Calculations on Ti₄Ta₂C₅ (C2/m) with AM05 (remark: doubtful: it includes the strain energy of another functional's geometry) yield an E_f of -0.93 eV per atom.
With rVV10, we obtain for V substituting for Se (site 2 of 2) in gamma-GaSe (R3m) (1 in 14) (remark: doubtful: the run may have ended in a false, metastable or unconverged electronic or spin state) a cell spin magnetic moment of 1 Bohr magnetons and a largest on-site spin moment of 1.510 Bohr magnetons.
With r2SCAN+rVV10, we obtain for a neutral Cl vacancy (site 2 of 3) in HMnCl3 (P-1) (30-atom cell) (remark: not the ground state) a cell spin magnetic moment of 29 Bohr magnetons and a largest on-site spin moment of 4.534 Bohr magnetons.
With SOGGA, we obtain for InPd₂SbBi (C2/m) a computed E_gap of 0.00 eV.
Calculations on Ba₂CaMgN₈ (C2) with DFT-LDA (remark: doubtful: it includes the strain energy of another functional's geometry) yield an alloy formation enthalpy from the C2 parent compounds BaCaN₄ and BaMgN₄ of 32.30 meV/atom.
With r²SCAN, we obtain for the (001) facet of ordered Ba₀.₅Ca₀.₅ (P4/nmm) (9.0 Å slab) a mean nearest-neighbour (NN) spacing of 4.027 Å, a slab thickness between the outermost nuclei of 6.652 Å and a min. internuclear distance of 3.865 Å.
Calculations on the (112̄0) facet of CaAu₂AgAl₂ (P3̄m1) (4.4 Å slab) with MACE-MPA-0 (machine-learned potential) yield a γ_surf of 0.84 J/m2.
Calculations on Rb₂Ga₂As₂O (C2/m) with r²SCAN yield a density of 4.606 g/cm3, a mean nearest-neighbour (NN) spacing of 2.397 Å, a cell length a of 12.21 Å, a b-axis length of 4.058 Å, a unit-cell parameter c of 8.041 Å and a β angle of the conventional unit cell of 120.4 °.
With GGA-PBEsol, we obtain for neutral gallium on the scandium site (Ga(Sc)) (next to 3 N) in Sc₄Ga₂CN (P3̄m1) (32-atom host supercell, chemical potentials taken from the elemental phases) an E_form of 2.58 eV.
With r²SCAN, we obtain for a tantalum substitutional on molybdenum (Ta(Mo)) (8-fold site) in Mo₆Cr₇ (R3̄m) (1 in every 24 substituted) a cell length a of 4.808 Å, a unit-cell parameter c of 26.34 Å, an average distance from the dopant site to its 8 nearest neighbors of 2.710 Å and a volumetric strain based on volume per atom of 0.349 %.
With PET-OMat-S (machine-learned potential), we obtain for Cd substituting for Zn (site 2 of 2) in BeHgZn2Te4 (I-4) (1 in 10) a substitutional energy of 0.01 eV.
Calculations on the (101) facet of NaFeP (P4/nmm) (9.8 Å slab) with WC (remark: doubtful: the result may owe much to the strain of another method's geometry) yield a spin polarization ratio near the Fermi energy of -31.86 %.
When undoped ZnSnP2 (chalcopyrite, I-42d) is measured, the band gap is 1.6 eV. Calculations on a molybdenum substitutional on tin (Mo(Sn)) in chalcopyrite ZnSnP₂ (1 in every 10 substituted) with SCAN0 (remark: doubtful: a hybrid seldom loses a moment, so this one has probably kept a false state from its start) yield a computed largest energy gap near the Fermi level of 1.810 eV, a computed energy gap between occupied and unoccupied states of 1.810 eV, a cell spin magnetic moment of 0.000 Bohr magnetons and a largest on-site spin moment of 0.001 Bohr magnetons.
Calculations on a neutral Au-on-Cu antisite in LaAuCu4 (F-43m) (24-atom cell, from the pure elements) with SevenNet-0 (machine-learned potential) yield an E_form of -0.49 eV.
Calculations on the (110) facet of Fe₄CoPt₂Ni (P4mm) (5.7 Å slab) with GGA-PBEsol yield a magnetization M of 1.85 Bohr magnetons per atom.
Calculations on neutral interstitial nitrogen (Nᵢ) in MgLaPt (P31m) (simulation box of 27 atoms) with HSE12s yield a near-Fermi-level density of states (DOS, window half-width ≈ 0.4 eV) of 0.554 states/eV per atom.
Calculations on Se substituting for Sn in SrSnO3 (Imma) (1 in 6) with HSE yield a cell length a of 5.703 Å, a b-axis length of 8.029 Å, a unit-cell parameter c of 5.740 Å, an average distance from the dopant site to its 6 nearest neighbors of 2.020 Å and a volumetric strain based on volume per atom of -0.415 %.
With PET-MAD-S 1.6 (machine-learned potential), we obtain for CaPd4Ga2Al (R-3m) a lowest ω_opt(Γ) (< 0 if imaginary) of 67.05 cm^-1.
Calculations on the (100) facet of CaMgCu (Pbcm) (17.1 Å slab) with HSEsol yield a computed E_gap of 0.00 eV.
With HSE06+BSE, we obtain for a nanosheet of PtSSe (Cm) (1L) a binding energy Eb of the lowest-energy direct exciton of 0.605 eV and an optical gap (lowest bright exciton) of 1.852 eV.
With DFT-LDA, we obtain for the (100) facet of TiAlN (I4̄m2) (4.2 Å slab) (remark: doubtful: it includes the strain energy of another functional's geometry) a γ_surf of 1.55 J/m2.
With GGA-PBEsol, we obtain for the (112̄0) facet of MgSc₂Au₄In (R3̄m) (4.7 Å slab) a γ_surf of 1.12 J/m2.
Calculations on Pd2Cu7Al3 (Imm2) with BEEF-vdW yield a near-Fermi-level density of states (DOS, window half-width ≈ 0.4 eV) of 0.320 states/eV per atom.
With HSE, we obtain for Sr₂TaO₄ (I4/mmm) a near-Fermi-level density of states (DOS, window half-width ≈ 0.4 eV) of 0.284 states/eV per atom.